DFT results

AuPtIrMn (Pmmm, no. 47) by GGA-PBEsol (remark: not the ground state) → mean atomic volume 15 Å^3/atom
V2CuO6 (P-1, no. 2) by GGA-PBEsol → mean atomic volume 13 Å^3/atom
Ti2MoGe2 (C2/m) by HSE → mean atomic volume 16 Å^3/atom
CaMg6In2 (P4/mmm) by GGA-PBEsol → mean atomic volume 25 Å^3/atom
Li10N3Br (P-6m2, no. 187), -1% (0001) biaxial strain by PBEsol+D3(BJ) → mean atomic volume 12 Å^3/atom
pyrite PdSe2, +2.25% (001) biaxial strain by r²SCAN → mean atomic volume 21 Å^3/atom; vs measured: unstrained PdSe2 (Pbca): volume 21.20 Å³/atom (diffraction)
TaVC (P2_1/m, no. 11) by HSE → mean atomic volume 12 Å^3/atom
AlB2N2P (I-4m2, no. 119), +3% uniaxial deformation along [110] by r²SCAN → mean atomic volume 9 Å^3/atom
SnSr2Se3 (P-3m1, no. 164) by r²SCAN → mean atomic volume 30 Å^3/atom
Ba4Pt2ZnCuSb4 (Imm2), -2% uniaxial strain along [001] by GGA-PBEsol → mean atomic volume 29 Å^3/atom
LaHfNbO6 (P-31c), -1% biaxial strain in the (0001) plane by r2SCAN-L → mean atomic volume 14 Å^3/atom
TaCa2CsO5 (Immm, no. 71) by vdW-DF3-opt2 → mean atomic volume 15 Å^3/atom